DFT-r2SCAN predicts that Al6Ga3Hg4Pd3Ir8 (Pmm2, orthorhombic) has an enthalpy of formation of -0.7 eV per atom.
DFT-r2SCAN predicts that VNb5C3 (P31m, trigonal) has an enthalpy of formation of -0.5 eV per atom.
DFT-r2SCAN predicts that ordered Hf0.5Ti0.5O2 (I4_1/amd, tetragonal) has an enthalpy of formation of -3.5 eV per atom. When HfTiO4 (orthorhombic alpha-PbO2 type, disordered, Pbcn) is measured, the formation enthalpy is -2034 kJ/mol (powder, 298 K, oxide-melt solution calorimetry with tabulated oxide enthalpies).
r2SCAN+U gives Mg17BiLaO20 (P2_1/m, monoclinic) an enthalpy of formation of -3.0 eV per atom.
r2SCAN+U predicts that Ni15Y15PbTlO56 (R-3m, rhombohedral) has an enthalpy of formation of -2.1 eV per atom.
DFT-r2SCAN gives GaMgI3 (Pnma, orthorhombic) an enthalpy of formation of -0.8 eV per atom.
DFT-PBEsol predicts that Na9O7P (P-4m2, tetragonal) has an enthalpy of formation of -1.5 eV per atom.
DFT-r2SCAN predicts that AlZr3O (Cmcm, orthorhombic) has an enthalpy of formation of -1.4 eV per atom.
r2SCANh gives Ga2Mg5La10Ge3O29 (P1, triclinic) an enthalpy of formation of -3.1 eV per atom.
DFT-r2SCAN gives Ir2Co (P6_3/mmc, hexagonal) an enthalpy of formation of 0.0 eV per atom.
DFT-r2SCAN gives LiNaSiB3 (R-3m, rhombohedral) an enthalpy of formation of -0.2 eV per atom.
DFT-PBEsol predicts that SnGaPd (F-43m, cubic) has an enthalpy of formation of -0.4 eV per atom.
DFT-r2SCAN gives RuWNb3Mg2Na (P4/nmm, tetragonal) an enthalpy of formation of -0.1 eV per atom.
DFT-r2SCAN predicts that ordered Ge0.5Si0.5O2 (I-4, tetragonal) has an enthalpy of formation of -2.4 eV per atom.
DFT-r2SCAN predicts that V8Os8Ir8Zn8H (Imm2) (no spin) has an enthalpy of formation of -0.3 eV per atom.
DFT-r2SCAN predicts that HgCdZn2Ti9N8 (R3m) has an enthalpy of formation of -1.5 eV per atom.
DFT-r2SCAN gives Au6W9Si16 (I4/mmm, tetragonal) an enthalpy of formation of -0.2 eV per atom.
vdW-DF-cx predicts that Pb2ThO4 (I4/mmm) has an enthalpy of formation of -2.3 eV per atom.
DFT-r2SCAN gives NiTi3 (P4_2/nbc, tetragonal) an enthalpy of formation of -0.2 eV per atom.
r2SCAN+rVV10 gives AlZn2Cd2LiS6 (P1, triclinic) an enthalpy of formation of -1.1 eV per atom.
DFT-r2SCAN gives Al2Ga2MnRe3Si4 (P4mm, tetragonal) an enthalpy of formation of -0.4 eV per atom.
r2SCANh predicts that NbCuAg15P15N32 (I-4, tetragonal) has an enthalpy of formation of -0.2 eV per atom.
DFT-r2SCAN gives BaSrTi2O6 (R3m) an enthalpy of formation of -3.4 eV per atom.
DFT-r2SCAN predicts that MgZnAs2 (Pca21) has an enthalpy of formation of -0.4 eV per atom.
DFT-r2SCAN predicts that Ni9Fe3Mg2P7 (P-6, hexagonal) has an enthalpy of formation of -0.6 eV per atom.
DFT-r2SCAN predicts that HfMgSr2O5 (Ima2, orthorhombic) has an enthalpy of formation of -3.3 eV per atom.
DFT-r2SCAN predicts that HfIrZn2 (Fm-3m) has an enthalpy of formation of -0.4 eV per atom.
DFT-r2SCAN predicts that Cu3O2 (R-3m, rhombohedral) has an enthalpy of formation of -0.5 eV per atom.
r2SCAN+U gives V3MgO6 (P1, triclinic) an enthalpy of formation of -2.5 eV per atom.
r2SCAN+rVV10 predicts that GaMg2SbN4 (Pc, monoclinic) has an enthalpy of formation of -0.6 eV per atom.
DFT-r2SCAN gives SrZr2Ga2O (Pmmn) an enthalpy of formation of -1.4 eV per atom.
r2SCAN+rVV10 predicts that Nb4Tl2O11 (C2/c, monoclinic) has an enthalpy of formation of -2.6 eV per atom.